Simulation summary

rVV10 gives hexagonal STi (space group P-6m2, hexagonal) a volume of 15.3 Å³ per atom. Experimentally, STi (R-3m) has a volume of 14.86 Å³/atom (diffraction).